Simulation summary

| Crystal | Space group | Case | Functional | Remark | Volume [Å³/atom] | experimental value |
|---|---|---|---|---|---|---|
| CrB-type CaSi | Cmcm | - | DFT (PBEsol) | - | 23 | volume = 24.22 Å³/atom (diffraction) |
| monoclinic Br2ICl | C2/m, monoclinic | -1.5% biaxial strain parallel to (001) | rVV10 | doubtful: it relaxed to a cell whose proportions differ from the given one's by over 8% | 32 | - |
| monoclinic ScYC | P2/m, monoclinic | +1.6% axial strain in the [010] direction | PET-OMat-S (machine-learned potential) | - | 21 | - |
| Ti2CSi | P63/mmc | +1% biaxial strain in the (0001) plane | DFT (PBEsol) | - | 13 | - |
| trigonal Zn2KRbSb2 | P-3m1, trigonal | - | HSE06 hybrid DFT | - | 33 | - |
| tetragonal IrTa | P4/mmm, tetragonal | +0.5% axial strain in the [100] direction | DFT (PBEsol) | - | 16 | unstrained IrTa (Pmma): volume = 15.47 Å³/atom (diffraction) |
| triclinic Al2BeTe3Se | P1, triclinic | - | HSE06 hybrid DFT | - | 27 | - |
| MgGaAlSeSTe2 | P1 | +1.5% biaxial strain in the (010) plane | DFT (PBEsol) | - | 28 | - |
| tetragonal BiSrNa2F | P4/mmm, tetragonal | - | DFT-LDA | - | 23 | - |
| tetragonal ZnRhV | P4/nmm, tetragonal | -1% biaxial strain parallel to (001) | HSE06 hybrid DFT | - | 13 | - |
| orthorhombic GaInNa2H4 | Amm2, orthorhombic | +1.6% axial strain in the [001] direction | HSE06 hybrid DFT | - | 17 | - |
| trigonal NiIr2 | P-3m1, trigonal | -1% axial strain in the [11-20] direction | HSE06 hybrid DFT | - | 13 | - |